First-principles data

BaCdAsF (space group P4/nmm) / PBEsol (remark: without LO-TO splitting) / ω_max(Γ): 252 cm^-1
Mg4RuCu3 (space group P4/mmm) / PBEsol (remark: without LO-TO splitting) / ω_max(Γ): 314 cm^-1
BeCd3S2Se2 (space group R3m) / PBEsol (remark: without LO-TO splitting) / ω_max(Γ): 587 cm^-1
C2H3N (space group P21/c), pressurized to 1.5 GPa / PET-OMAD-S+D3(BJ) (machine-learned potential) (remark: without LO-TO splitting) / ω_max(Γ): 3023 cm^-1; vs measured: C2H3N (P21/c) at ambient pressure: highest zone-centre phonon = 3000 cm⁻¹ (81 K, infrared transmission)
CaZnGa3 (space group I-4m2) / HSE06 (remark: without LO-TO splitting) / ω_max(Γ): 246 cm^-1
Rh5Ni2 (space group I4/mmm) / PET-OMat-S (machine-learned potential) (remark: without LO-TO splitting) / ω_max(Γ): 247 cm^-1
Mn5FeCo4 (space group P4/mmm) / r²SCAN (remark: doubtful; without LO-TO splitting) / ω_max(Γ): 316 cm^-1
Ge7S2SeTe4 (space group R3m) / SevenNet-l3i5 (machine-learned potential) (remark: without LO-TO splitting) / ω_max(Γ): 238 cm^-1
AgCuBrI (space group P3m1) / r²SCAN (remark: without LO-TO splitting) / ω_max(Γ): 153 cm^-1
Zr2IrCo3Si4 (space group P-4m2) / PET-OMat-S (machine-learned potential) (remark: without LO-TO splitting) / ω_max(Γ): 472 cm^-1
In4AlPSb4 (space group R3m) / PBEsol (remark: without LO-TO splitting) / ω_max(Γ): 314 cm^-1
NbIrSi (space group P-62m) / MACE-MPA-0 (machine-learned potential) (remark: without LO-TO splitting) / ω_max(Γ): 368 cm^-1
Zr3Ti3Sn2Pb (space group P-62m) / PET-OMat-S (machine-learned potential) (remark: without LO-TO splitting) / ω_max(Γ): 257 cm^-1
Co6CdHg2Si3 (space group Cmmm) / PET-OMat-S (machine-learned potential) (remark: without LO-TO splitting) / ω_max(Γ): 365 cm^-1
Sn4As3P (space group Pm-3m) / r²SCAN (remark: without LO-TO splitting) / ω_max(Γ): 173 cm^-1
CdBe3S3Te (space group R3m) / N12 (remark: without LO-TO splitting) / ω_max(Γ): 595 cm^-1
Ni4TiSi3 (space group Cmm2) / r²SCAN (remark: without LO-TO splitting) / ω_max(Γ): 406 cm^-1
Co4NiAl5 (space group P4/mmm) / PET-OMat-S (machine-learned potential) (remark: without LO-TO splitting) / ω_max(Γ): 388 cm^-1
Ga4PAsBiSb (space group Pm) / PET-MAD-S 1.6+D3(BJ) (machine-learned potential) (remark: without LO-TO splitting) / ω_max(Γ): 316 cm^-1
HfSiC2 (space group P3m1) / PET-OMat-S (machine-learned potential) (remark: without LO-TO splitting) / ω_max(Γ): 833 cm^-1
TiAg5 (space group Cmmm) / SevenNet-l3i5 (machine-learned potential) (remark: without LO-TO splitting) / ω_max(Γ): 168 cm^-1
TaAu6Sb (space group P4/mmm) / HSE12s (remark: without LO-TO splitting) / ω_max(Γ): 138 cm^-1
K4Au2PBi (space group Amm2) / PBEsol (remark: without LO-TO splitting) / ω_max(Γ): 311 cm^-1
MgPtO3 (space group P6322) / MACE-MPA-0 (machine-learned potential) (remark: without LO-TO splitting) / ω_max(Γ): 594 cm^-1